Computed values

Al$_4$RhRu$_3$ in #229 by LAK (remark: doubtful) -> mean density of states in a window of roughly ±0.4 eV centred on E$_F$ 0.577 states/eV per atom
La$_3$O$_6$Ti in #156 by SevenNet-l3i5 (machine-learned potential) (remark: without LO-TO splitting) -> top zone-centre optical mode 547 cm-1
HfS$_8$Zr$_3$ in #115 by PET-MAD-S 1.6 (machine-learned potential) -> average volume per atom 21.0 Å³/atom
perovskite potassium trifluorozincate, under uniaxial strain of -2.25% in the [001] direction, other dimensions fixed by rSCAN (remark: doubtful) -> hole conductivity effective mass (directional harmonic mean) 1.120 m_0
AlCo$_2$Cu in #47, on the lattice of Ta2CuAl by WC (remark: doubtful) -> average electron speed at the Fermi level 2.476 10⁵ m/s
SnSiO4 in Cmmm, -0.75% biaxial strain in the (001) plane by DFT (PBEsol) -> average volume per atom 9.9 Å³/atom
ZrMoCl4 in P2/m by DFT-LDA (remark: doubtful: it includes the strain energy of another functional's geometry) -> heat of formation -1.40 eV per atom
β-quartz O$_2$Si, -3.6% biaxial strain in the (11-20) plane by Vashishta (force field) -> average volume per atom 12.7 Å³/atom; vs measured: unstrained O2Si (P6222): volume 13.23 Å³/atom (diffraction)
fcc Ag by EAM (force field) -> shear modulus (VRH average) 29.82 GPa, Hill-averaged Young's modulus 81.66 GPa, c$_{11}$ 124.7 GPa, c$_{12}$ 93.76 GPa, c$_{44}$ 46.21 GPa; vs measured: shear modulus 28.6 GPa, Young's modulus 80 GPa (bulk), C11 122 GPa (cubic, 298 K), C12 93.7 GPa (single crystal, 300 K, adiabatic), C44 46.1 GPa (A1, single crystal, 298 K, adiabatic)
GeS$_2$, ultrathin sheet by SCAN -> ionization energy 5.95 eV
Ge$_4$SSe$_7$ in #5 by r2SCAN meta-GGA -> minimum distance from S to its nearest neighbors 2.244 Å, longest S bond length in the first coordination shell 2.244 Å
Si$_2$Sn$_3$ in #8, -3% biaxial strain in the (001) plane, other dimensions held by SevenNet-0 (machine-learned potential) -> elastic strain energy 18.46 meV atom⁻¹, average of the two in-plane principal stresses (tension taken as positive) -3.525 GPa